First-principles data

r2SCAN+D3(BJ) run on Hf2SnSTeSe4 (P1) (remark: doubtful: it relaxed to a cell whose proportions differ from the given one's by over 8%) finished: calculated bandgap = 0.1 eV
HISS run on tetragonal SnBe2SiAs4 (I-4), ε_biax = +0.8% in the (110) plane finished: calculated bandgap = 1.6 eV
HSE06 run on tetragonal ZnAuY2 (P4/mmm) finished: calculated bandgap = 0.0 eV
PBEsol run on monoclinic CaNb2O6 (calcium metaniobate) (C2/m) finished: calculated bandgap = 3.7 eV
r2SCAN run on tetragonal Li2MgSiTe4 (I-42m), uniaxial strain ∥ [100]: -1% finished: calculated bandgap = 1.8 eV
LDA run on r-BN (R3m), at 4.5 GPa finished: calculated bandgap = 3.7 eV; vs measured: BN (3-layer polytype, R3m) at ambient pressure: optical gap = 5.95 eV (8 K, micro-photoluminescence)
HSE06 run on trigonal Zn2SiO4 (zinc orthosilicate) (P-3m1) finished: calculated bandgap = 4.3 eV; vs measured: Zn2SiO4 (willemite, R-3): band gap = 5.4 eV
TASK run on tetragonal MgB2GeN4 (I-42m), [100] axis strained by +2.4%, remaining dimensions unchanged finished: calculated bandgap = 4.3 eV
HSE06 run on tetragonal AlCu2Pt (P4/mmm), lattice fixed to that of NiCu2Al finished: calculated bandgap = 0.0 eV
LDA run on monoclinic Zn4Se3Te (Cm) finished: calculated bandgap = 0.7 eV
HISS run on monoclinic ScAsS2 (C2/c) finished: calculated bandgap = 0.0 eV
PBE0 run on rhombohedral LaNa2KI6 (R3), ε_biax = +0.5% in the (0001) plane finished: calculated bandgap = 5.3 eV